According to DFT (LDA), GeSi5(1 0 0) in I-4m2 (hydrogen-terminated film, 5.8 Å thick) has a VBM depth below vacuum of 4.87 eV.

At the HSE06@PBE level, a 2D form of tungstenite (WS2) in P63/mmc (3-layer stack) shows a VBM depth below vacuum of 5.41 eV. In experiments on WS2 (R3m), the ionisation energy is 5.74 eV (film, 1 layer).

According to hybrid DFT (HSE06), β-Si3N4(0001) (4.4-Å-thick slab) has a VBM depth below vacuum of 6.61 eV.

At the HSE06@PBE level, the (110) surface of Na2Te in Fm-3m (7.8 Å film) shows a VBM depth below vacuum of 5.09 eV.

At the r2SCAN+rVV10 level, a 2D form of GeBiSbTe4 in R3m (2-layer stack) (remark: doubtful) shows a VBM depth below vacuum of 4.45 eV.

At the DFT-PBE level, Ga3PAsSb(11-20) in P3m1 (6.1-Å-thick slab) shows a VBM depth below vacuum of 4.88 eV.

At the DFT-PBEsol level, the (010) surface of GeSiN2O in Cc (5.6 Å film) shows a VBM depth below vacuum of 6.40 eV.

At the DFT-PBEsol level, PdSeS(0 1 0) in P21/c (5.7-Å-thick slab) shows a VBM depth below vacuum of 5.22 eV.

At the optB86b-vdW level, WSnO4(1 1 0) in I41md (9.5-Å-thick slab) (remark: doubtful: the cells may differ in a second way, such as a distortion that only some of them made, so their differences needn't come from the stated change) shows a VBM depth below vacuum of 6.29 eV.

At the SCAN level, the (11-20) surface of wurtzite AlN in P63mc (6.3 Å film) shows a VBM depth below vacuum of 6.09 eV. In experiments on AlN (P63mc), the ionisation energy is 9.5 eV (air-exposed epitaxial film, unchanged after sputter and anneal, synchrotron ARUPS).

At the DFT (LDA) level, double perovskite WMgSr2O6(1 0 0) in I4/m (5.6-Å-thick slab) shows a VBM depth below vacuum of 4.82 eV.

At the DFT (r2SCAN) level, a (1 1 0)-oriented surface of roquesite (InCuS2) (9.9-Å-thick slab) shows a VBM depth below vacuum of 5.24 eV. In the lab, InCuS2 (I-42d) shows an ionisation energy of 5.05 eV.